[r2SCAN] K3NaBe2F8 (P-3m1) (remark: without LO-TO splitting): ω_max(Γ) = 941 cm-1
[r²SCAN+U] LiFeF4 (P21/c) (remark: without LO-TO splitting): ω_max(Γ) = 582 cm-1
[r²SCANh] K2CdGeSe2S2 (Fmm2) (remark: without LO-TO splitting): ω_max(Γ) = 371 cm-1
[r2SCAN] karrooite (magnesium dititanate) (remark: without LO-TO splitting): ω_max(Γ) = 790 cm-1; vs measured: highest zone-centre phonon = 784 cm⁻¹ (at room temperature, by Raman spectroscopy, on a powder)
[r²SCANh] B1 aluminum nitride (remark: without LO-TO splitting): ω_max(Γ) = 474 cm-1; vs measured: AlN (F-43m): highest zone-centre phonon = 646 cm⁻¹ (film, infrared spectroscopic ellipsometry)
[r²SCAN+U] Be19CrO20 (P-4m2) (remark: without LO-TO splitting): ω_max(Γ) = 1099 cm-1
[r2SCAN] TlInSe2 (R-3m) (remark: without LO-TO splitting): ω_max(Γ) = 167 cm-1
[r2SCAN] aluminum titanate (Pnnm) (remark: without LO-TO splitting): ω_max(Γ) = 1013 cm-1